Compound  Space group  Case  Functional  Remark  Highest-frequency Γ mode without LO–TO splitting [cm⁻¹]  expt.
LaCuOTe  P4/nmm  -  r2SCAN  without LO-TO splitting  409  -
monoclinic C7H12Cl6N6O6  C2  -  rVV10  without LO-TO splitting  3595  -
YTaO4  P-4m2  at 2.5 GPa  PBEsol  without LO-TO splitting  675  YTaO4 (M fergusonite (monoclinic)) at ambient pressure: highest zone-centre phonon = 825 cm⁻¹ (Raman-active modes only, Raman spectroscopy)
monoclinic C7H3F2Sb  P21/m  -  PET-MAD-S 1.6+D3(BJ) (machine-learned potential)  without LO-TO splitting  3243  -
antiperovskite Cu4N  Pm-3m  -  PBEsol  without LO-TO splitting  623  -
SiBr3At  Pmn21  -  PET-MAD-S 1.6+D3(BJ) (machine-learned potential)  without LO-TO splitting  467  -
rhombohedral BaAl2TiO6  R32  -  rigid-ion Morse (force field)  without LO-TO splitting  847  -
monoclinic AgZnBi  C2/m  -  HSE06  without LO-TO splitting  156  -
monoclinic LiMgAg2Au3  C2  -  MACE-MPA-0 (machine-learned potential)  without LO-TO splitting  263  -
triclinic C8H6O4  P-1  at p = 4 GPa  HSE06+D3(BJ)  without LO-TO splitting  3325  -
orthorhombic NbVZr2Ti4As4  Amm2  -  MACE-MPA-0 (machine-learned potential)  without LO-TO splitting  318  -
YGeTaO6  P312  -  SevenNet-l3i5 (machine-learned potential)  without LO-TO splitting  727  -
tetragonal CoPtPdNi5  P4/mmm  -  PET-OMat-S (machine-learned potential)  without LO-TO splitting  266  -
cubic V3GaC  Pm-3m  -  PET-OMat-S (machine-learned potential)  without LO-TO splitting  750  -
tetragonal Ba2OPo  P4/nmm  -  PBEsol  without LO-TO splitting  366  -
tetragonal K2NaHfOF5  I4mm  -  SevenNet-l3i5 (machine-learned potential)  without LO-TO splitting  768  -
β-Ga2O3  C2/m  -  PBEsol  without LO-TO splitting  733  highest zone-centre phonon = 766.2 cm⁻¹ (beta (monoclinic), single crystal, Raman spectroscopy)
Fe3GaIn2  P4/mmm  -  PBEsol  without LO-TO splitting  246  -
orthorhombic Ru2Ni3Ag3  Pmm2  -  SevenNet-l3i5 (machine-learned potential)  without LO-TO splitting  225  -
BaCoRhP2  I-4m2  -  PET-OMat-S (machine-learned potential)  without LO-TO splitting  367  -
tetragonal Fe4MnGa5  P4/mmm  -  MACE-MPA-0 (machine-learned potential)  without LO-TO splitting  222  -
orthorhombic Bi3Sb2Se  Immm  -  PBEsol  without LO-TO splitting  121  -
tetragonal TiPt2Al  P4/mmm  -  PET-OMat-S (machine-learned potential)  without LO-TO splitting  326  -
monoclinic In8Sb2AsP3  Pm  -  PBEsol  without LO-TO splitting  246  -